| Compound | Symmetry | System | experimental value | Method | Volume [Å³/atom] |
|---|---|---|---|---|---|
| ScGaO2Se | P4mm | - | - | PBEsol | 14.9 |
| 10H-zinc sulphide | P63mc | biaxial ε∥ = -2.4%, (0001) plane | unstrained ZnS (10-layer polytype, P63mc): volume 19.76 Å³/atom (diffraction) | r2SCAN+D3(BJ)-ATM | 18.7 |
| Ti6Nb2VZn3 | Cmmm | - | - | PET-OMat-S (machine-learned potential) | 16.4 |
| LuScAsTe | R3m | - | - | HISS | 24.0 |
| Zn4InGaO7 | P63/mmc | biaxial ε∥ = +2.4%, (0001) plane | - | r2SCAN | 12.1 |
| lead(II,IV) oxide (Pb3O4) | Pbam | +4.5% uniaxial deformation along [010] | unstrained Pb3O4 (P42/mbc): volume 18.20 Å³/atom (293 K, diffraction) | r2SCAN | 17.5 |
| SrPbSn2O6 | R3 | -1.6% uniaxial deformation along [0001] | - | PBEsol+D3(BJ) | 14.5 |
| TiW2MoSi8 | Cmmm | - | - | PBEsol | 13.4 |
| Ti2MoPd | P4/mmm | - | - | LDA | 14.8 |
| TaMoVCrC2 | P4mm | -1% uniaxial strain along [110] | - | PBEsol | 11.2 |
| chalcopyrite cadmium silicon arsenide | - | biaxial ε∥ = +2%, (100) plane | - | r2SCAN | 24.4 |
| Mg2Sb2S4BrCl | Cm | - | - | HSE06 | 23.5 |